Calculated properties

* CoPt (space group P4/mmm), at the lattice parameters of RuPt: PBEsol+SOC density of states N(E) averaged over approximately E_F ± 0.2 eV 1.234 states/eV per atom, largest on-site spin moment 1.934 Bohr magnetons, largest single-atom μ_orb (magnitude) 0.110 Bohr magnetons [measured: CoPt (P4/mmm): ordered moment 1.7 μB (for Co, on a powder)]
* CsRb3Pb2Sb4 (space group Amm2), at the lattice parameters of CsRb3Pt2Sb4: DFT (LDA) (remark: doubtful) density of states N(E) averaged over approximately E_F ± 0.2 eV 0.742 states/eV per atom
* InBP2 (space group P3m1), -1.5% isotropic strain within the (0001) plane: DFT-PBEsol density of states N(E) averaged over approximately E_F ± 0.2 eV 0.202 states/eV per atom, elastic strain energy 4.483 meV per atom, mean in-plane normal stress in the tension-positive convention -2.515 GPa
* IrPt4Ag3 (space group P3m1), (0001) biaxial strain, ε_∥ = +1.5%, ε_⊥ = 0: DFT-PBEsol density of states N(E) averaged over approximately E_F ± 0.2 eV 1.300 states/eV per atom, spin polarisation near the Fermi level 0.97 %, elastic strain energy 10.52 meV per atom, mean in-plane normal stress in the tension-positive convention 6.906 GPa
* ZrCu3S4 (space group P-43m), (001) biaxial strain, ε_∥ = -1.5%, ε_⊥ = 0: TM density of states N(E) averaged over approximately E_F ± 0.2 eV 0.999 states/eV per atom
* V2AlC (space group R-3m): BLYP density of states N(E) averaged over approximately E_F ± 0.2 eV 0.865 states/eV per atom, average Fermi velocity 2.374 10⁵ m/s
* C11b Cr2Al (space group I4/mmm), [001] axis strained uniaxially by +1.5%: DFT-r2SCAN density of states N(E) averaged over approximately E_F ± 0.2 eV 0.777 states/eV per atom, average Fermi velocity 3.064 10⁵ m/s, elastic strain energy 2.055 meV per atom, longitudinal stress in uniaxial tension (+) or compression (−) 3.545 GPa
* Ni2B (space group I4/mcm): DFT-PBEsol density of states N(E) averaged over approximately E_F ± 0.2 eV 0.612 states/eV per atom
* Zr4Ti2BSb2 (space group Amm2), +2% biaxial strain in the (100) plane, other dimensions held: DFT-PBEsol density of states N(E) averaged over approximately E_F ± 0.2 eV 0.429 states/eV per atom, elastic strain energy 13.79 meV per atom, mean in-plane normal stress in the tension-positive convention 5.672 GPa
* Fe3CoMnNi (space group P4mm): PBEsol+SOC density of states N(E) averaged over approximately E_F ± 0.2 eV 1.350 states/eV per atom, largest on-site spin moment 2.679 Bohr magnetons, largest single-atom μ_orb (magnitude) 0.065 Bohr magnetons
* Ag2Ge3 (space group P63/mmc): rVV10 (remark: doubtful) density of states N(E) averaged over approximately E_F ± 0.2 eV 0.560 states/eV per atom
* Mo2Ga2C (space group P63/mmc): rSCAN density of states N(E) averaged over approximately E_F ± 0.2 eV 0.397 states/eV per atom
* CoCu2 (space group I4/mmm): DFT-r2SCAN density of states N(E) averaged over approximately E_F ± 0.2 eV 0.666 states/eV per atom, average Fermi velocity 3.953 10⁵ m/s, spin polarisation near the Fermi level -59.44 %, largest on-site spin moment 1.862 Bohr magnetons
* Bi4SeS2 (space group R-3m): DFT (LDA) density of states N(E) averaged over approximately E_F ± 0.2 eV 0.157 states/eV per atom
* Nb8Au (space group I4/mmm), -2% isotropic strain within the (001) plane: DFT-PBEsol density of states N(E) averaged over approximately E_F ± 0.2 eV 0.867 states/eV per atom, elastic strain energy 12.31 meV per atom, mean in-plane normal stress in the tension-positive convention -5.576 GPa
* Hf6WSi (space group Pm-3): DFT-HSE06 density of states N(E) averaged over approximately E_F ± 0.2 eV 1.007 states/eV per atom, modulus of rigidity (Hill average) 17.35 GPa, VRH Young's modulus 49.60 GPa, stiffness matrix element C11 171.8 GPa, stiffness matrix element C12 90.22 GPa, stiffness matrix element C44 8.95 GPa
* A15 V3Au (space group Pm-3n), [001] axis strained uniaxially by +1%: DFT-HSE06 density of states N(E) averaged over approximately E_F ± 0.2 eV 0.593 states/eV per atom
* PbHgSe2 (space group Amm2), at 4 GPa: rMS-RPBEl density of states N(E) averaged over approximately E_F ± 0.2 eV 0.291 states/eV per atom, average Fermi velocity 4.882 10⁵ m/s
* LaRh2Ga2 (space group P4/nmm): r2SCAN+rVV10 density of states N(E) averaged over approximately E_F ± 0.2 eV 0.491 states/eV per atom
* Pd2Cu2Sn (space group C2/m), +3% isotropic strain within the (001) plane: rev-vdW-DF2 density of states N(E) averaged over approximately E_F ± 0.2 eV 0.399 states/eV per atom
* AlTi (space group C2/m): DFT-PBEsol density of states N(E) averaged over approximately E_F ± 0.2 eV 1.002 states/eV per atom
* Cu4InAl (space group C2/m): DFT-PBEsol density of states N(E) averaged over approximately E_F ± 0.2 eV 0.221 states/eV per atom, modulus of rigidity (Hill average) 47.53 GPa, VRH Young's modulus 127.2 GPa, Poisson's ratio from the Hill-averaged bulk and shear moduli 0.339, longitudinal wave velocity of the polycrystalline aggregate 4.879 km s⁻¹, aggregate shear-wave velocity V_S 2.410 km s⁻¹
* MoN (space group P63/mmc), [1-100] axis strained uniaxially by +0.8%: DFT-r2SCAN density of states N(E) averaged over approximately E_F ± 0.2 eV 0.362 states/eV per atom, elastic strain energy 1.060 meV per atom, longitudinal stress in uniaxial tension (+) or compression (−) 4.190 GPa
* BaNiS3 (space group P63/mmc), on the lattice of BaPdS3: DFT-PBEsol density of states N(E) averaged over approximately E_F ± 0.2 eV 0.306 states/eV per atom